Simulation summary

r²SCAN gives zinc selenide (ZnSe) a volume per atom of 22.7 A^3/atom. Experimentally, it has a volume of 22.55 Å³/atom (diffraction). GGA-PBEsol gives orthorhombic TiTaSi₄(110) (F222) (6.2 Å film) a specific surface energy of 2.74 J/m2. vdW-DF predicts that orthorhombic TaVO₄(100) (Cmmm) (9.8 Å film) has a magnetic moment per atom of 0.31 μB per atom. PET-MAD-S 1.6+D3(BJ) (machine-learned potential) gives a neutral Se-on-Sb antisite defect (5-fold site) in orthorhombic antimony selenide (Sb₂Se₃) (Pnma) (40-atom cell, Se-rich) an E_f of 0.92 eV.